| Crystal | Symmetry | Case | Theory | Remark | Mean atomic volume [A^3/atom] | measured |
|---|---|---|---|---|---|---|
| MnCo7 | P4/mmm | - | r2SCAN | doubtful | 11.1 | - |
| MgZn2S3 | P3m1 | at 0.5 GPa | r2SCAN-L | - | 20.4 | - |
| zinc-blende GaSb | F-43m | at 2 GPa | PBEsol | - | 27.5 | - |
| NaMgSb | P4/nmm, no. 129 | - | PBEsol | - | 26.9 | volume = 27.57 Å³/atom (diffraction) |
| WCu₂In | P4/mmm, no. 123 | - | HSE12s+SOC | - | 15.0 | - |
| GeSiC | Imm2, no. 44 | -3% uniaxial strain along [100] | GFN1-xTB (tight binding) | - | 15.2 | - |
| Pt3Cu | P4/mmm | - | r2SCAN+SOC | - | 14.4 | - |
| GeSi₃C₃Sn | Cm, no. 8 | - | SevenNet-0 (machine-learned potential) | - | 13.8 | - |
| V₂Pt | Fmmm, no. 69 | - | r2SCAN+SOC | - | 13.9 | - |
| Pb₄Se₂STe | Cm, no. 8 | +1% uniaxial strain along [001] | HISS+SOC | - | 29.9 | - |
| BiSnSbTe₄ | R3m, no. 160 | - | rev-vdW-DF2 | - | 33.3 | - |
| CsGeSbI₆ | P312, no. 149 | at 1 GPa | LDA | - | 41.7 | - |
| CdHgSTe | R3m | -2.4% biaxial strain in the (10-10) plane | rev-vdW-DF2 | - | 30.6 | - |
| antifluorite Li2Te | Fm-3m | -0.5% biaxial strain in the (001) plane | PBEsol | - | 22.2 | unstrained Li2Te (Fm-3m): volume = 22.93 Å³/atom (diffraction) |
| Al₄N₃As | Cm, no. 8 | - | r2SCAN+SOC | - | 13.0 | - |
| La₂S₂BrI | Pmm2, no. 25 | - | MACE-MPA-0+D3(BJ) (machine-learned potential) | doubtful: it relaxed to a cell whose proportions differ from the given one's by over 8% | 34.5 | - |